DFT results

Formula, Space group, Theory, Result, lab value
BeGeN2, I-42d, r²SCAN, r2SCAN-calculated ε_inf 4.93, -
HgLuSe₃Tl, Cmcm, r²SCAN+rVV10, heat of formation -1.06 eV/atom, -
CrCuO₄, Cmcm, a test of r²SCAN's magnetic order (no splitting calculated), average altermagnetic spin splitting (HSE06) 0.000 eV, -
fluorite-type H₂Sc, Fm3̄m, the RPA on formation and cohesion (on PBE's orbitals), energy of formation from the elements within the RPA -0.68 eV/atom; RPA cohesive energy 3.46 eV/atom, "formation enthalpy = -200.4 kJ/mol, or -0.6923 eV/atom (CaF2 type, 298 K)"
Al₂F₉Lu, P3̄m1, r²SCAN, total magnetic moment per atom 0.00 Bohr magnetons per atom, -
Cr3RhN, P-4m2, GGA-PBEsol, theoretical density 8.42 g/cm3; Fermi-level density of states 1.07 per eV per atom, -
B₂MgMn₂O₆, P2₁2₁2, r²SCAN+U, theoretical density 3.78 g/cm3; E_compound − E_competing phases 7 meV per atom, -
Sr2MnWO6, P21/c, r²SCAN, maximum magnetic moment on an individual atom 4.12 μB; saturation magnetization 0.00 T; energetic preference for ferromagnetism over the lowest-lying alternative ordering -20.8 meV per magnetic atom, "ordered moment = 4.54 μB (for Mn, 2.4 K, neutron powder diffraction)"